DFT results

When copper aluminum ditelluride (R-3m) is calculated with SevenNet-l3i5 (machine-learned potential), the compression modulus is 59 GPa.

As measured, unstrained EuBi2O4Br (P4/mmm) has a volume of 17.46 Å³/atom (diffraction). When EuBi<sub>2</sub>O<sub>4</sub>Br (P4/mmm) (-1.2% biaxial strain in the (001) plane) is calculated with PET-OMat-S (machine-learned potential), the volume per atom is 18 Å^3/atom.

When NbMoS2Se2 (R3m) is calculated with PBE+D3(BJ), the ρ<sub>calc</sub> is 6.004 g/cm3, the ⟨d<sub>NN</sub>⟩ is 2.475 Å, the lattice parameter a is 3.291 Å, the lattice constant c is 36.36 Å and the average of the 6 shortest interatomic distances from the Nb site is 2.515 Å.

When Al<sub>6</sub>PAs<sub>3</sub>Sb<sub>2</sub> (Cm) (at 2 GPa) is calculated with GGA-PBE, the lattice parameter a is 17.80 Å, the b is 4.102 Å, the lattice constant c is 8.224 Å, the ρ<sub>calc</sub> is 3.758 g/cm3, the ⟨d<sub>NN</sub>⟩ is 2.465 Å and the minimum distance from Sb to its nearest neighbors is 2.610 Å.

In the lab, Pr2CuO4 (I4/mmm) shows a volume of 13.69 Å³/atom (diffraction). When T′-phase praseodymium cuprate is calculated with GGA-PBE, the volume per atom is 13 Å^3/atom.

When NbW<sub>2</sub>Mo (P4mm) is calculated with PW91, the DOS near E<sub>F</sub> (about ±0.2 eV) is 0.446 states/eV per atom and the Fermi velocity averaged over the Fermi surface is 7.569 10⁵ m/s.

In experiments on FeSi (Pm-3m), a = 2.77 Å (film, X-ray diffraction). In experiments on FeSi (ε (cubic), P213), the density is 6.2 g/cm³ (300 K). When iron monosilicide (Pm-3m) is calculated with GGA-PBEsol, the ρ<sub>calc</sub> is 6.739 g/cm3, the ⟨d<sub>NN</sub>⟩ is 2.377 Å, the lattice parameter a is 2.745 Å and the minimum nearest-neighbour distance for Fe is 2.377 Å.

We ran r²SCAN on cesium tin iodide (P4/mbm) and found that its harmonic mean of the directional hole effective masses is 0.080 mₑ.

We ran LDA on InGa<sub>3</sub>P<sub>3</sub>As (Cm) (-3% biaxial strain in the (001) plane) and found that its harmonic mean of the directional hole effective masses is 0.146 mₑ.

When a free-standing 2D crystal of hafnium disulfide is calculated with GGA-PBEsol (remark: without LO-TO splitting), the highest optical phonon frequency at Γ is 330 1/cm.

When TaTiRe<sub>2</sub> (P2/m) (-1.5% biaxial strain in the (001) plane) is calculated with r²SCAN, the DOS near E<sub>F</sub> (about ±0.2 eV) is 0.454 states/eV per atom.

When SnGe3Si8 (P3m1) (-2.4% biaxial strain in the (0001) plane) is calculated with GGA-PBEsol, the strain energy E<sub>s</sub> is 15.62 meV atom⁻¹ and the average in-plane stress (tensile positive) is -4.957 GPa.

When La<sub>2</sub>FeAlO<sub>6</sub> (R-3) is calculated with PET-OMat-S (machine-learned potential), the elastic tensor component C<sub>44</sub> is 87.60 GPa, the Poisson's ratio (Hill) is 0.017, the polycrystalline longitudinal sound velocity is 5.261 km/s, the aggregate shear-wave velocity V<sub>S</sub> is 3.688 km/s and the θ<sub>D</sub>^el is 527.6 K.

We ran GGA-PBEsol on BaCaSn2O6 (P4/mmm) and found that its electron effective mass is 0.19 mₑ.

When TaW2 (Fmmm) is calculated with LDA, the DOS near E<sub>F</sub> (about ±0.2 eV) is 0.442 states/eV per atom and the Fermi velocity averaged over the Fermi surface is 8.077 10⁵ m/s.

We ran GGA-PBE on W<sub>2</sub>TeO<sub>9</sub> (Cmmm) and found that its calculated VBM–CBM gap is 0.6 eV.